compound & symmetry & case & functional & remark & result & experimental value \\
\hline
In3Ni & P4/mmm, tetragonal & - & PBE & - & bulk modulus 50 GPa & - \\
Al4AsSb3 & P-43m, cubic & - & PBEsol & - & volume 28.3 Å³/atom & - \\
BaPbTi2O6 & Amm2 & - & PBEsol & doubtful & hole mass (harmonic mean over directions) 1.228 m_e & - \\
Br2NbP2Sb & P-6m2, hexagonal & - & LDA & - & density of states within about 0.2 eV of the Fermi level 0.557 states/eV per atom & - \\
As2Ga2InP & Imm2, orthorhombic & - & r²SCAN & - & hole mass (harmonic mean over directions) 0.146 m_e; shear modulus (Hill average) 42.70 GPa; Young's modulus (Hill average) 106.8 GPa; Poisson's ratio (Hill average) 0.251; Vickers hardness (empirical estimate) 6.448 GPa & - \\
N3W2Zr & P3m1, trigonal & on the lattice of W2MoN3 & PBE & - & mean distance to the nearest neighbour 1.987 Å; mean distance from the Zr site to its 4 nearest neighbours 2.090 Å & - \\
AlB2Fe2 MAB phase & - & -0.8% biaxial strain in the (001) plane & MACE-MPA-0 (machine-learned potential) & - & volume 8.6 Å³/atom & unstrained AlB2Fe2 (Cmmm): volume 9.28 Å³/atom (diffraction) \\
Ti2TaNi2Al11 & P4mm & +3% biaxial strain in the (100) plane & PET-OMat-S (machine-learned potential) & - & energy relative to the unstrained cell 16.14 meV/atom; mean in-plane stress, positive in tension 5.482 GPa & - \\
ε-TiH2 & I4/mmm & - & PBE & doubtful: it includes the strain energy of another functional's geometry & energy relative to the fluorite structure -1.20 meV/atom & - \\
MoSeTe & P-6m2, hexagonal & +1.2% biaxial strain in the (0001) plane & LDA & - & computed band gap 0.46 eV & - \\
N2OSi2 & Cmc2_1, orthorhombic & +2% biaxial strain in the (100) plane & CHGNet 0.3.0 (machine-learned potential) & - & energy relative to the unstrained cell 8.313 meV/atom; mean in-plane stress, positive in tension 5.312 GPa & - \\
Cd5HgS3Se3 & Cm, monoclinic & - & PBEsol & - & mean electron mass 0.06 m_e & - \\
Mn3O16P4Ti & Pm, monoclinic & - & r²SCAN & - & net moment 0.54 μB/atom & - \\
PtRu & P-6m2, hexagonal & -1.5% biaxial strain in the (11-20) plane & r²SCAN & - & volume 14.3 Å³/atom & - \\
FeO7Sr3W & I4mm, tetragonal & - & PBE & - & energy of formation -2.38 eV/atom & - \\
chalcopyrite AgAlTe2 & - & +0.75% biaxial strain in the (001) plane & LDA & - & hole mass (harmonic mean over directions) 0.206 m_e & - \\
CdMg3S4 & P-43m, cubic & - & GLLB-SC & - & mean electron mass 0.28 m_e & - \\
HfO8Sn2Zr & I-4, tetragonal & - & LDA & doubtful: it includes the strain energy of another functional's geometry & energy of formation -2.90 eV/atom & - \\
Cu2O & Pn-3m & - & GW (G0W0@LDA) & - & computed band gap 1.38 eV & band gap 2.1 eV (298 K) \\
BaO2STi & Pmm2, orthorhombic & -0.8% biaxial strain in the (010) plane & PBEsol & - & lattice constant a 3.678 Å; lattice constant b 4.782 Å; lattice constant c 4.848 Å; density 4.854 g/cm³; mean distance to the nearest neighbour 2.160 Å; shortest distance from Ba to its first shell of neighbours 2.989 Å & - \\
WGeSi & I4mm & - & PBE & - & lattice constant a 3.287 Å; lattice constant c 8.081 Å; density 10.82 g/cm³; mean distance to the nearest neighbour 2.648 Å & - \\
In2LiPt & Fm-3m, cubic & - & PBE & - & volume 18.3 Å³/atom & - \\
3C-CSi & - & -1.5% uniaxial strain along [110] & GW (G0W0@PBE) & - & computed smallest direct gap 5.453 eV & unstrained CSi (3C, F-43m): smallest direct gap 6.0 eV (298 K) \\
GaS & R-3m & -1% uniaxial strain along [1-100] & LDA & - & volume 20.8 Å³/atom & unstrained GaS (P63/mmc): volume 21.57 Å³/atom (diffraction) \\
BN2Sb & Pmmn, orthorhombic & - & LDA & - & density of states within about 0.2 eV of the Fermi level 0.262 states/eV per atom & - \\
Mo2S3Se & P-6m2 & - & MACE-MPA-0+D3(BJ) (machine-learned potential) & - & volume 18.4 Å³/atom & - \\
Al4Mg3N8Zn3 & C2, monoclinic & - & PBEsol & - & volume 11.2 Å³/atom & - \\
hcp Os & - & +1% biaxial strain in the (11-20) plane & PBE & - & volume 14.5 Å³/atom & unstrained Os (P63/mmc): volume 13.98 Å³/atom (diffraction) \\
F8KLuMn2 & I422, tetragonal & - & PBE+U & - & volume 14.4 Å³/atom & - \\
rock-salt SrO & Fm-3m & - & HSE06@PBE & - & computed band gap 5.04 eV & band gap 5.7 eV \\
Na2S & P6_3/mmc, hexagonal & at 2 GPa & PBEsol+D3(BJ) & - & volume 17.6 Å³/atom & Na2S (Fm-3m) at ambient pressure: volume 23.39 Å³/atom (diffraction) \\
HfO3Sn & Pm-3m, cubic & at 12 GPa & PBE0@PBE & - & computed smallest direct gap 3.312 eV & - \\